RbInTe2 in I4/mcm by PBEsol => density 5.360 g cm⁻³, average nearest-neighbor distance 3.037 Å, lattice parameter a 8.764 Å, c 7.349 Å, mean Rb-site bond distance (CN = 10) 3.716 Å
rhombohedral LaAlO3 in R-3c by HSE06 => atomic volume 11 Å³/atom [measured: volume 10.85 Å³/atom (diffraction)]
ordered Mg0.5Cd0.5S0.5Se0.5 in No. 156, under 2 GPa by r2SCAN => static relative permittivity 8
Ga5N2As2Sb in No. 160 by PBEsol => atomic volume 19 Å³/atom
CoPt7Ge2 in No. 8 by HSE06 => net spin moment 0.3 μ_B/atom
Be2CuInTe4 in No. 121 by PET-OMat-S (machine-learned potential) (remark: without LO-TO splitting) => highest Γ-point phonon frequency 446 cm^-1
SrBi2O4 in No. 12, biaxial ε_∥ = -0.75%, (100) plane by PET-OMAD-S+D3(BJ) (machine-learned potential) => atomic volume 16 Å³/atom
Fe4Pt5 in No. 139 by EAM (force field) => atomic volume 13 Å³/atom
LaNiGe in No. 129 by r2SCAN => E_form -0.7 eV per atom
half-Heusler TiIrSb in No. 216 by r2SCAN => atomic volume 19 Å³/atom
ordered Cd0.5Zn0.5S0.25Se0.75 in No. 38 by r2SCAN => atomic volume 25 Å³/atom
SrAgO2 in P4/mmm by r2SCAN => Debye temperature from elastic constants 387.5 K
BaLaAl2O6 in No. 225 by PBEsol => DOS within ~0.2 eV of E_F 0.778 states/eV per atom, shear modulus (VRH average) 78.28 GPa, isotropic Young's modulus in the Voigt–Reuss–Hill (VRH) scheme 204.5 GPa, C11 262.7 GPa, C12 132.6 GPa, C44 88.58 GPa
Rb3ClBr2 in No. 164 by LDA => lowest optical phonon frequency at Γ (imaginary shown as negative) 57.15 cm^-1
PbGe3 in P-4m2 by r2SCAN => E_form 0.2 eV per atom
HfTaNbC3 in No. 156, biaxial ε_∥ = +1.2%, (11-20) plane by PBEsol => room-temperature resistivity 21 μΩ-cm
ordered InP0.6As0.4 in No. 119 by GFN1-xTB (tight binding) => atomic volume 27 Å³/atom
In3Bi2 in No. 164 by HSE06 => atomic volume 33 Å³/atom
RbCuS in No. 139, initial structure: I4/mmm by PET-OMAD-S+D3(BJ) (machine-learned potential) => E_form -0.7 eV per atom
ZrTiPt in No. 129 by EAM (force field) => atomic volume 19 Å³/atom
NaAuSnSe2 in No. 13 by MACE-MPA-0 (machine-learned potential) => shear modulus (VRH average) 7.48 GPa, isotropic Young's modulus in the Voigt–Reuss–Hill (VRH) scheme 19.51 GPa, Poisson's ratio (Voigt–Reuss–Hill average) 0.305, longitudinal wave speed c_L in a polycrystal 2.138 km/s, transverse elastic wave velocity in the polycrystal 1.132 km/s, Debye temperature from elastic constants 123.7 K
SrPbF6 in No. 148 by TPSS => atomic volume 14 Å³/atom [measured: SrPbF6 (P42/mmc): volume 15.20 Å³/atom (diffraction)]
Rh2Cu3 in No. 139 by PBEsol (remark: doubtful) => net spin moment 0.1 μ_B/atom
TlInZnSiTe4 in I222, +1.5% uniaxial strain along [100], other dimensions held by HISS (remark: without LO-TO splitting) => highest Γ-point phonon frequency 371 cm^-1